Computed values

formula, space group, case, functional, remark, result, experiment
Ni₆TiO₈, "Fm3̄m, no. 225", -, r²SCAN+U, -, formation enthalpy -1.60 eV per atom, -
WO₃(112̄0) slab, "P6₃, no. 173", -, r²SCAN+rVV10, -, surface formation energy 0.64 J m-2, -
NaAg₂Cu₂Fe₅Se₁₀, "I4̄, no. 82", -, r²SCAN+U, -, net magnetic moment μ 0.00 μB per atom, -
Bi₂CdSe₄, "R3̄m, no. 166", -, r²SCAN+rVV10, -, computed bandgap energy 0.75 eV, -
Na₁₃Sn₄TcO₁₈, "C2, no. 5", -, r²SCAN+rVV10, -, formation enthalpy -1.89 eV per atom, -
Ba₂V₅SbAs₄, "I4/m, no. 87", "double counting: fixed, bands: pbesol, kelvin: 600", PBEsol+DMFT at 600 K with a fixed double counting, -, magnetic-ion contribution to the states at the poorer edge of the DMFT gap (0 if there is no gap or a wide band sets it) 0.00 %, -
Nd₂Zr₃N₃, "P2/c, no. 13", -, DFT-r2SCAN, 4f moments left out, net magnetic moment μ 0.00 μB per atom, -
Fr₃RaPt₂PbSb₃, "Pm, no. 6", -, r²SCAN+rVV10, -, shear elastic modulus 9 GPa; Young's modulus E 23 GPa, -
Sc2ZrTaN5, P-1, -, DFT-r2SCAN, -, formation enthalpy -1.80 eV per atom, -
AlB2-type ScB₂, -, -, DFT-r2SCAN, -, atomic volume 10.1 Å3/atom, volume = 10.08 Å³/atom (diffraction)
Sb₁₄B₁₉N₁₉Te₁₄S₇, "P3, no. 143", -, "diffusion Monte Carlo on cohesion (with LDA's fixed nodes, against r²SCAN+rVV10)", -, diffusion Monte Carlo correction to the cohesive energy -0.16 eV per atom, -
Na₄SnO₄, "P4̄2₁c, no. 114", -, DFT-r2SCAN, -, shear elastic modulus 24 GPa; Young's modulus E 63 GPa, -
Co₃B, "I4̄, no. 82", -, DFT-r2SCAN, -, highest magnetic moment on any atom 1.77 μ_B; Js 1.43 T; Fermi-level spin polarization magnitude 61 %; energy advantage of parallel spin alignment over the best alternative arrangement 80 meV per magnetic atom, "Co3B (Pnma): ordered moment = 1.116 μB (for Co, saturation magnetization), net moment = 0.825 μB/atom (at a low temperature, on a bulk sample)"
Pb₂ScOsO₆(110) slab, "C2/m, no. 12", -, DFT-r2SCAN, -, surface formation energy 1.19 J m-2, -
CuPtS₂, "P3̄m1, no. 164", spin-unpolarized, r²SCAN+rVV10, -, crystal density 8.44 g/cm^3; cohesive energy per atom 4.20 eV per atom; total density of states (TDOS) at EF 0.386 per eV per atom, -
Ru₂O₂(SO₄), "Pnma, no. 62", -, r²SCAN+rVV10, -, highest magnetic moment on any atom 0.37 μ_B; Js 0.00 T; energy advantage of parallel spin alignment over the best alternative arrangement -44 meV per magnetic atom, -